Within LDA, trigonal CdZn2Se3 in P3m1 is found to have a calculated direct gap Eg,dir of 0.705 eV.
orthorhombic ordered Ba0.5Sr0.5Zr0.5Ti0.5O3 in Pmm2 was studied in PBEsol, where its calculated direct gap Eg,dir equals 2.516 eV.
Within HSE06, hexagonal K5NaSe3 in P-62m (on the lattice of K5AgSe3) is found to have a calculated direct gap Eg,dir of 2.131 eV.
Within PBE, 4H-Si in P63/mmc is found to have a calculated direct gap Eg,dir of 1.286 eV. Experimentally, Si (phase not stated) has a smallest direct gap of 3.4 eV (4 K).
A 2D slab of ordered InSe0.5S0.5 was studied in PW91, where its calculated direct gap Eg,dir equals 1.920 eV.
cubic ordered Ge0.5Si0.5O2 in F-43m (on the lattice of HfSiO4) was studied in HSE06@PBE, where its calculated direct gap Eg,dir equals 3.191 eV.
marcasite-type RuSb2 in Pnnm (+2% biaxial strain in the (001) plane, other dimensions held) was studied in rev-vdW-DF2 (remark: doubtful: the gap is so narrow that the bands may be crossed or inverted), where its calculated direct gap Eg,dir equals 0.514 eV. When unstrained RuSb2 (orthorhombic marcasite-type, Pnnm) is measured, the smallest direct gap is 0.79 eV (single crystal, along c, infrared reflectivity).
trigonal ordered Si0.5Ge0.5 in P-3m1 (-3% uniaxial strain along [0001]) was studied in B3LYP, where its calculated direct gap Eg,dir equals 1.368 eV.
Within PBE, rhombohedral ordered KCl0.5Br0.5 in R-3m (+1.5% biaxial strain in the (0001) plane) is found to have a calculated direct gap Eg,dir of 4.697 eV.
Cu2ZrWO6 in R-3 was studied in PBE, where its calculated direct gap Eg,dir equals 0.544 eV.
MgZnO2 in Cmmm was studied in revPBE, where its calculated direct gap Eg,dir equals 2.227 eV. Experimentally, MgZnO2 (alloy, P63mc) has a band gap of 4.5 eV (film).
Cd3Zn3Se2Te4 in P3m1 (+1% uniaxial strain along [1-100]) was studied in HSE06@PBE, where its calculated direct gap Eg,dir equals 0.828 eV.
Within PBE, zinc-blende GaP in F-43m is found to have a calculated direct gap Eg,dir of 1.547 eV. As measured, it has a smallest direct gap of 2.9 eV (extrapolated to 0 K, photoconductivity).
monoclinic ordered Sn0.375Si0.625 in Cm was studied in HSE06@PBE, where its calculated direct gap Eg,dir equals 0.742 eV.
hexagonal ordered Ge0.75Si0.25 in P-6m2 was studied in r2SCAN, where its calculated direct gap Eg,dir equals 0.391 eV.
Within HSE06@PBE, cubic K2SeBr6 in Fm-3m (+0.75% biaxial strain in the (001) plane) is found to have a calculated direct gap Eg,dir of 2.968 eV.